Calculated properties

In experiments on unstrained SrCu2O2 (I41/amd), the band gap is 3.34 eV (polycrystal, spectroscopic ellipsometry). We ran GW (G₀W₀@r2SCAN) on tetragonal strontium copper oxide (SrCu2O2) (I4_1/amd, #141) (+1.5% biaxial strain in the (110) plane, other dimensions held) and found that its theoretical direct band gap is 2.557 eV. We ran HSE06 on AgSc4AlSe8 (P-42m) (-1.2% uniaxial strain along [100]) and found that its theoretical direct band gap is 2.582 eV, its E(ε) − E(0) is 0.229 meV atom⁻¹ and its uniaxial stress (+ tensile, − compressive) is -0.183 GPa. When rhombohedral Sc2GeI2 (R-3m, #166) (on the lattice of Sc2GeAt2) is calculated with TM (remark: doubtful: the gap is so narrow that the bands may be crossed or inverted), the theoretical direct band gap is 0.711 eV. We ran HSE06 on monoclinic K4Pt2Te3Se (Cm, #8) (+1.6% biaxial strain in the (100) plane, other dimensions held) and found that its theoretical direct band gap is 1.884 eV.